Simulation summary

With DFT (PBEsol), we obtain for Ta₂TiVC₄ (Pmmm, No. 47) (-1.6% (010) biaxial strain) a density of states within about 0.2 eV of the Fermi level of 0.365 states/eV per atom, an energy relative to the unstrained cell of 14.29 meV/atom and a mean in-plane stress, positive in tension of -14.06 GPa. Calculations on LaY (P-6m2, No. 187) ((0001)-plane biaxial strain: +3.6%, cell clamped out of plane) with PET-OMAD-S (machine-learned potential) yield an energy relative to the unstrained cell of 17.50 meV/atom and a mean in-plane stress, positive in tension of 2.272 GPa. With DFT-LDA, we obtain for MgPb₃O₄ (I4mm, No. 107) (+0.75% (001) biaxial strain) a volume of 18 Å³/atom. With DFT-LDA, we obtain for Sc₂AlN₃ (P-3m1, No. 164) a shear modulus (Hill average) of 164.3 GPa, a Young's modulus (Hill average) of 399.6 GPa, an elastic constant C11 of 468.1 GPa, an elastic constant C12 of 129.1 GPa and an elastic constant C13 of 102.2 GPa. Calculations on Ge3Si3N8 (Cc) (+1.5% biaxial strain in the (001) plane) with HSE06@PBE yield a theoretical band gap of 4.2 eV. With optB88-vdW, we obtain for LaSc (P4/mmm) (-1% biaxial strain in the (001) plane) a lowest optical phonon at the zone centre (negative if imaginary) of 145.6 cm⁻¹. With rev-vdW-DF2, we obtain for FeZnTe₂ (P-4m2, No. 115) (remark: doubtful) a density of states within about 0.4 eV of the Fermi level of 0.809 states/eV per atom. Calculations on Y2Al2GeSi (Amm2) (at 4 GPa) with DFT (PBEsol) yield a volume of 19 Å³/atom. With SevenNet-0 (machine-learned potential), we obtain for Pb₂OTe (R-3m, No. 166) (remark: without LO-TO splitting) a top optical phonon of 173 cm-1. With MACE-MPA-0 (machine-learned potential), we obtain for PdPt₃ (Pm-3m, No. 221) (shear strain of +1.2% between the [110] and [001] directions) an energy relative to the unstrained cell of 0.557 meV/atom and a shear stress of 0.956 GPa. With PET-OMat-S (machine-learned potential), we obtain for MnFeAs (P-62m) (-1.5% biaxial strain in the (10-10) plane) a volume of 13 Å³/atom. When unstrained MnFeAs (P-62m) is measured, the volume is 13.38 Å³/atom (diffraction). With DFT (PBE), we obtain for In₂GaAlSb₄ (Fmm2, No. 42) (-0.75% (001) biaxial strain) a lattice constant a of 9.034 Å, a lattice constant b of 18.06 Å, a lattice constant c of 12.93 Å, a density of 5.120 g/cm³, a mean distance to the nearest neighbour of 2.734 Å and a shortest distance from Al to its first shell of neighbours of 2.695 Å. Calculations on Ga₂AlSb₃ (Imm2, No. 44) with PET-OMat-S (machine-learned potential) yield a volume of 30 Å³/atom. Calculations on CaCdBiF (P4/nmm, No. 129) with DFT (PBEsol) yield a lowest optical phonon at the zone centre (negative if imaginary) of 48.03 cm⁻¹. With SCAN, we obtain for a 2D sheet of GeSc₂SeTe₃ (remark: doubtful: so small a gap may close between the k-points) a theoretical band gap of 0.0 eV. With DFT (PBEsol), we obtain for a 2D sheet of HfSeTe (lattice fixed to that of MoSeTe) a work function of 4.4 eV. With SevenNet-0 (machine-learned potential), we obtain for Mg₂HfSiO₆ (R3, No. 146) a shear modulus (Hill average) of 82.17 GPa, a Young's modulus (Hill average) of 209.5 GPa, an elastic constant C11 of 323.0 GPa, an elastic constant C12 of 139.0 GPa, an elastic constant C13 of 73.49 GPa and an elastic constant C33 of 221.7 GPa. With SCAN, we obtain for SnGeInSb₃Te₈ (Pm, No. 6) (remark: doubtful: it includes the strain energy of another functional's geometry) an energy of formation of 0.0 eV/atom. Calculations on γ-CuI (F-43m) (-2.25% biaxial strain in the (111) plane) with r2SCAN meta-GGA yield a hole mass (harmonic mean over directions) of 0.527 m_e, an energy relative to the unstrained cell of 7.076 meV/atom and a mean in-plane stress, positive in tension of -1.819 GPa. As measured, unstrained CuI (γ, F-43m) has a hole mass of 1.4 m_e. Calculations on wurtzite CdSe (P63mc) with SevenNet-l3i5 (machine-learned potential) yield a volume of 30 Å³/atom. Experimentally, it has a volume of 28.05 Å³/atom (diffraction). With r2SCAN meta-GGA, we obtain for ZnGeTi₂O₆ (R3, No. 146) ((0001)-plane biaxial strain: -3%, cell clamped out of plane) a hole mass (harmonic mean over directions) of 3.664 m_e and a mean in-plane stress, positive in tension of -13.96 GPa. Calculations on CdO (Fm-3m, No. 225) with MACE-MPA-0 (machine-learned potential) yield a shear modulus (Hill average) of 42.14 GPa, a Young's modulus (Hill average) of 113.5 GPa, an elastic constant C11 of 179.0 GPa, an elastic constant C12 of 94.88 GPa and an elastic constant C44 of 42.18 GPa. Calculations on α-PbO₂ (Pbcn, No. 60) (+2% (100) biaxial strain) with DFT-LDA (remark: doubtful: it relaxed to a cell whose proportions differ from the given one's by over 8%) yield an energy relative to the unstrained cell of 3.513 meV/atom and a mean in-plane stress, positive in tension of 1.915 GPa. With DFT-LDA, we obtain for RuCo₂Cu (Cm, No. 8) (-1.5% (100) biaxial strain) a net moment of 0.7 μB/atom. Calculations on Au (Im-3m) with DFT (PBEsol) (remark: doubtful) yield a volume of 17 Å³/atom. In experiments on Au (Fm-3m), the volume is 16.96 Å³/atom (diffraction). Calculations on Ba₃SrO₂I₄ (Cm, No. 8) with r2SCAN meta-GGA yield a theoretical smallest direct gap of 3.655 eV. With DFT (PBEsol), we obtain for Cu2GaBiSe4 (I-4) a density of 6.176 g/cm³, a mean distance to the nearest neighbour of 2.456 Å, a lattice constant a of 5.780 Å, a lattice constant c of 11.62 Å and a mean distance from the Bi site to its 4 nearest neighbours of 2.820 Å. Calculations on HfZrTi₂Si₄ (Pm, No. 6) with DFT-LDA (remark: doubtful: it includes the strain energy of another functional's geometry) yield an energy of formation of -0.9 eV/atom. With r2SCAN meta-GGA, we obtain for La2AlLuO6 (Pm) (remark: doubtful: it includes the strain energy of another functional's geometry) an energy of formation of -3.6 eV/atom. Calculations on InGaAlN3 (P3m1) with PBEsol0 yield a theoretical band gap of 2.5 eV. Calculations on Ga₂InP₃ (P3m1, No. 156) (-2.25% (0001) biaxial strain) with r2SCAN meta-GGA (remark: doubtful) yield a mean electron mass of 0.37 m_e. Calculations on B6AlSb7 (R3) with SevenNet-l3i5 (machine-learned potential) yield a volume of 20 Å³/atom.